Calculated properties

a Pourbaix diagram (r2SCAN+U, with tabulated energies of ions and oxides) predicts that Na₃CuFe₂O₆ (space group P3̄m1, No. 164) (pH: 14) has a driving force to decompose in water at pH 14 and 1.23 V of 0.18 eV per atom, a share of its atoms other than O and H that dissolve or leave as gas at pH 14 and 1.23 V of 67 % and a volume of the solids with oxygen that it turns into at pH 14 and 1.23 V, over its own of 0.4.
a Pourbaix diagram (r2SCAN+U, with tabulated energies of ions and oxides) gives Ba2NiIrO6 (space group C2/m) (pH: 14) a driving force to decompose in water at pH 14 and 1.23 V of 0.07 eV per atom, a share of its atoms other than O and H that dissolve or leave as gas at pH 14 and 1.23 V of 50 % and a volume of the solids with oxygen that it turns into at pH 14 and 1.23 V, over its own of 0.5.